DFT results

[r2SCAN+D3(BJ)] InGa2AlAs4 [No. 160]: volume per atom = 23.8 Å³ per atom
[MACE-MPA-0 (machine-learned potential)] Sr2HfRuO6 [No. 87], +1% equibiaxial strain in (100): volume per atom = 13.4 Å³ per atom
[GFN1-xTB (tight binding)] 4H-Ag [No. 194], initially P63/mmc: volume per atom = 18.9 Å³ per atom; vs expt.: volume = 18.04 Å³/atom (diffraction)
[SevenNet-l3i5 (machine-learned potential)] MgZnGe2O6 [R3]: volume per atom = 10.2 Å³ per atom